Calculated properties

BaAu2SnS4 (C2221) was studied in r2SCAN+rVV10, where its mean atomic volume equals 25.2 Å³ per atom. Experiment gives AuKNa2O2 (Pnnm) a volume of 18.71 Å³/atom (diffraction). AuKNa2O2 (Pnnm, orthorhombic) was studied in r²SCAN, where its mean atomic volume equals 17.9 Å³ per atom. Within r2SCAN+rVV10, Sr4PbI4 (C2/m) is found to have a mean atomic volume of 42.4 Å³ per atom. Within r2SCAN+rVV10, Se2Te4W3 (P-6m2, hexagonal) is found to have a mean atomic volume of 24.7 Å³ per atom. Within r²SCAN, HfN2Sr (P4/nmm, tetragonal) is found to have a mean atomic volume of 16.7 Å³ per atom. NH4Co(HCO2)Cl2 (C2/c, monoclinic) was studied in r2SCAN+U+rVV10, where its mean atomic volume equals 11.5 Å³ per atom. Measurements on NiSe2 (Pa-3) find a volume of 17.67 Å³/atom (diffraction). Within r²SCAN, pyrite-type NiSe2 is found to have a mean atomic volume of 18.3 Å³ per atom. In the lab, BH4NaO4 (P21/c) shows a volume of 8.88 Å³/atom (diffraction). Within r2SCAN+rVV10, BH4NaO4 (P21/c, monoclinic) is found to have a mean atomic volume of 8.4 Å³ per atom. BaNiO7P2 (P-1, triclinic) was studied in r2SCAN+U, where its mean atomic volume equals 13.0 Å³ per atom. Measurements on O15S2Sb6 (Ccc2) find a volume of 14.67 Å³/atom (diffraction). Within r²SCAN, O15S2Sb6 (Ccc2, orthorhombic) is found to have a mean atomic volume of 14.8 Å³ per atom. Ag2CdI4 (I-42m, tetragonal) was studied in r2SCAN+rVV10, where its mean atomic volume equals 36.6 Å³ per atom. F17La5Sr (P1, triclinic) was studied in r²SCAN, where its mean atomic volume equals 14.3 Å³ per atom. Na3ScCl6 (P21/c) was studied in r²SCAN, where its mean atomic volume equals 23.5 Å³ per atom. When BaFe2P2 (I4/mmm) is measured, the volume is 18.35 Å³/atom (diffraction). Within r²SCAN, BaFe2P2 (I4/mmm, tetragonal) is found to have a mean atomic volume of 19.3 Å³ per atom. Within r²SCAN, O6Sc2Te (P321, trigonal) is found to have a mean atomic volume of 11.8 Å³ per atom. In the lab, B4Ca3H12O3 (Cmc21) shows a volume of 9.69 Å³/atom (298 K, diffraction). B4Ca3H12O3 (Cmc21, orthorhombic) was studied in r²SCAN, where its mean atomic volume equals 9.5 Å³ per atom.